Computed values

Calculations on ordered PuAs0.5P0.5 (No. 123) with hybrid DFT (HSE06) yield a computed band gap of 0.00 eV.
With hybrid DFT (HSE06), we obtain for Ba3SrCu2As2O2 (No. 6) a computed band gap of 1.30 eV.
Calculations on the (100) KP surface (No. 19) (d_slab = 6.0 Å) with PBEsol+D3(BJ) yield a computed band gap of 0.94 eV.
Calculations on Ir2Ni3 (No. 166) with DFT (r2SCAN) yield a computed band gap of 0.00 eV.
Calculations on KAuC2 (No. 123) with DFT (r2SCAN) yield a computed band gap of 2.04 eV.
Calculations on the (100) VTaC2 surface (No. 12) (d_slab = 6.5 Å) with r2SCAN+SOC yield a computed band gap of 0.00 eV.
Calculations on the (110) orthorhombic Mo2C surface (d_slab = 11.1 Å) with hybrid DFT (HSE06) yield a computed band gap of 0.00 eV. Experimentally, bulk Mo2C (Pbcn) has a band gap of 0 eV (a metal, no gap).
Calculations on LaYInGa (No. 99) with DFT-LDA yield a computed band gap of 0.00 eV.
With hybrid DFT (HSE06), we obtain for the (11-20) surface of La5As4Bi (R-3m) (6.5 Å film) a computed band gap of 0.00 eV.
Calculations on HgAlBSnO6 (No. 146) with HSEsol yield a computed band gap of 2.98 eV.
Calculations on a nanosheet of ZrS2 (No. 166) (4 monolayers) with r2SCAN+D3(BJ) yield a computed band gap of 1.25 eV. Experimentally, bulk ZrS2 (P-3m1) has a band gap of 1.78 eV (single crystal, optical absorption).
With r2SCAN+rVV10, we obtain for Heusler FeCo2Ga a computed band gap of 0.00 eV. In the lab, FeCo2Ga (Fm-3m) shows a band gap of 0 eV (metallic, no gap).
Calculations on Au5Ag2 (No. 15) with HISS yield a computed band gap of 0.00 eV.
With r2SCAN+D3(BJ)-ATM, we obtain for the (100) HfZrSn2S8 surface (No. 119) (d_slab = 4.2 Å) a computed band gap of 1.79 eV.
With DFT (r2SCAN), we obtain for a (100) film of Mn2AlSi (about 8 Å thick (on the ordered crystal's own axes)) a computed band gap of 0.00 eV.
With hybrid DFT (HSE06), we obtain for the (010) Y6C2N surface (No. 12) (d_slab = 5.3 Å) a computed band gap of 0.00 eV.
With hybrid DFT (HSE06), we obtain for the (100) CaAu2Al surface (No. 62) (d_slab = 3.7 Å) a computed band gap of 0.00 eV.
Calculations on BaSi2 (P4332) with sX-LDA (remark: doubtful: the gap is so narrow that the bands may be crossed or inverted) yield a computed band gap of 0.09 eV. Measurements on BaSi2 (Pnma) find a band gap of 1.3 eV.
Calculations on the (100) RbCuCl3 surface (No. 140) (d_slab = 14.1 Å) with BEEF-vdW yield a computed band gap of 0.00 eV.
Calculations on the (10-10) BaMgAu2Zn2 surface (No. 164) (d_slab = 11.7 Å) with hybrid DFT (HSE06) yield a computed band gap of 0.00 eV.
With HISS, we obtain for HgZnSSe (No. 17) a computed band gap of 1.53 eV.
With TM, we obtain for ScPtAgIn (No. 216) a computed band gap of 0.00 eV.
Calculations on the (010) MgRhSi2 surface (No. 63) (d_slab = 8.9 Å) with HSE12s yield a computed band gap of 0.00 eV.
With DFT-LDA, we obtain for the (010) surface of InBiTe (Pnma) (4.4 Å film) a computed band gap of 0.00 eV.